AuPdPtZr (Pmmm) was studied in LDA, where its average DOS within approximately ±0.2 eV of the Fermi level equals 1.184 states/eV per atom and its Fermi-surface average of vF equals 2.175 10⁵ m/s. ThCr2Si2-type LaCo2P2 (I4/mmm) (at 4 GPa) was studied in r²SCAN, where its average DOS within approximately ±0.2 eV of the Fermi level equals 0.576 states/eV per atom, its spin polarization near EF equals 23.20 % and its max. atomic spin moment ms equals 0.670 Bohr magnetons. When LaCo2P2 (I4/mmm) at ambient pressure is measured, the ordered moment is 0.46 μB (single crystal, for Co, 2 K, spontaneous magnetisation per Co). Within GGA-PBEsol, N2Nb2TiZr (Pm) (constrained to the ZrTiMo2N2 lattice) is found to have an average DOS within approximately ±0.2 eV of the Fermi level of 0.425 states/eV per atom, a Drude plasma energy ħω_p averaged over directions of 3.069 eV and a ρ × λ (directional average) of 19.76 10⁻¹⁶ Ω m². Cu2GaAl (C2/m) was studied in HSE06, where its average DOS within approximately ±0.2 eV of the Fermi level equals 0.236 states/eV per atom, its Fermi-surface average of vF equals 11.00 10⁵ m/s, its modulus of rigidity (Hill average) equals 19.43 GPa, its Young's modulus E in the Hill approximation equals 54.68 GPa, its ν_VRH equals 0.407 and its speed of sound (longitudinal, polycrystalline) equals 4.295 km s⁻¹. Al4NiPt2Rh (Cmmm) was studied in BLYP, where its average DOS within approximately ±0.2 eV of the Fermi level equals 0.404 states/eV per atom. Within GGA-PBEsol, ordered Sn0.5Ge0.5 (P-3m1) (under biaxial strain of +1.6% in the (0001) plane, other dimensions fixed) is found to have an average DOS within approximately ±0.2 eV of the Fermi level of 0.241 states/eV per atom, a Fermi-surface average of vF of 4.076 10⁵ m/s, a strain energy of 4.812 meV atom⁻¹ and an average of the two in-plane principal stresses (tension taken as positive) of 1.619 GPa. Within HSE06, Ge2Pt6Si (P-62m) is found to have an average DOS within approximately ±0.2 eV of the Fermi level of 0.159 states/eV per atom. Within r2SCAN+SOC, TaIrCu4 (F-43m) is found to have an average DOS within approximately ±0.2 eV of the Fermi level of 0.201 states/eV per atom. Within SG4, Al2GaP3 (Immm) (constrained to the GaAl2As3 lattice) is found to have an average DOS within approximately ±0.2 eV of the Fermi level of 0.494 states/eV per atom. Within r²SCAN, S2SeZn3 (Immm) is found to have an average DOS within approximately ±0.2 eV of the Fermi level of 0.098 states/eV per atom. P2Pt3 (P-4m2) (constrained to the Rh3P2 lattice) was studied in BEEF-vdW, where its average DOS within approximately ±0.2 eV of the Fermi level equals 0.574 states/eV per atom. Within GGA-PBEsol, Ga2RuZn (P4/mmm) is found to have an average DOS within approximately ±0.2 eV of the Fermi level of 0.511 states/eV per atom, a Fermi-surface average of vF of 4.823 10⁵ m/s, a second-order elastic constant C11 of 187.2 GPa, a second-order elastic constant C12 of 107.4 GPa, a second-order elastic constant C13 of 160.0 GPa and a second-order elastic constant C33 of 152.0 GPa. Within r²SCAN, AlCuRu2 (P4/mmm) is found to have an average DOS within approximately ±0.2 eV of the Fermi level of 0.766 states/eV per atom, a Fermi-surface average of vF of 3.971 10⁵ m/s, a modulus of rigidity (Hill average) of 111.6 GPa, a Young's modulus E in the Hill approximation of 288.5 GPa, a second-order elastic constant C11 of 428.6 GPa and a second-order elastic constant C12 of 75.36 GPa. Rb2PdF5 (P4/mmm) (+1.2% biaxial strain in the (100) plane) was studied in MS0, where its average DOS within approximately ±0.2 eV of the Fermi level equals 0.069 states/eV per atom. NNiSiSr (P4/nmm) (constrained to the SrNiGeN lattice) was studied in OFR2 (remark: doubtful), where its average DOS within approximately ±0.2 eV of the Fermi level equals 0.318 states/eV per atom. Within GGA-PBEsol, AgPtZr (I4mm) (constrained to the TiPtAg lattice) is found to have an average DOS within approximately ±0.2 eV of the Fermi level of 0.405 states/eV per atom and a Fermi-surface average of vF of 5.190 10⁵ m/s. Within HSE06, ε-Ag3Sn (Pmmn) is found to have an average DOS within approximately ±0.2 eV of the Fermi level of 0.212 states/eV per atom. Within optB88-vdW, HfSnTe6Zr (P3m1) is found to have an average DOS within approximately ±0.2 eV of the Fermi level of 0.292 states/eV per atom, a modulus of rigidity (Hill average) of 13.48 GPa, a Young's modulus E in the Hill approximation of 34.56 GPa, a second-order elastic constant C11 of 70.71 GPa, a second-order elastic constant C12 of 22.96 GPa and a second-order elastic constant C13 of 12.21 GPa. CoGa2 (P4/mmm) (under biaxial strain of +1% in the (110) plane) was studied in rev-vdW-DF2, where its average DOS within approximately ±0.2 eV of the Fermi level equals 0.565 states/eV per atom, its Fermi-surface average of vF equals 5.143 10⁵ m/s, its strain energy equals 1.846 meV atom⁻¹ and its average of the two in-plane principal stresses (tension taken as positive) equals 2.148 GPa. Within PBEsol+SOC, Cu5Nb (F-43m) (pressure: 6 GPa) is found to have an average DOS within approximately ±0.2 eV of the Fermi level of 0.475 states/eV per atom. Within LDA (VWN), InPt2Zn (Pmm2) (under biaxial strain of +1% in the (010) plane, other dimensions fixed) is found to have an average DOS within approximately ±0.2 eV of the Fermi level of 0.280 states/eV per atom and a Fermi-surface average of vF of 10.21 10⁵ m/s. Within WC, CGaNb2 MAX phase (under biaxial strain of +2.4% in the (11-20) plane) is found to have an average DOS within approximately ±0.2 eV of the Fermi level of 0.450 states/eV per atom, a strain energy of 17.59 meV atom⁻¹ and an average of the two in-plane principal stresses (tension taken as positive) of 8.185 GPa. Within SCAN, TiCo2Si (Fm-3m) is found to have an average DOS within approximately ±0.2 eV of the Fermi level of 0.211 states/eV per atom, a Fermi-surface average of vF of 4.349 10⁵ m/s, a spin polarization near EF of 100 % and a max. atomic spin moment ms of 1.150 Bohr magnetons. Within HSE12s, TiCuGaAl (Pmmm) is found to have an average DOS within approximately ±0.2 eV of the Fermi level of 0.316 states/eV per atom and a Fermi-surface average of vF of 6.139 10⁵ m/s.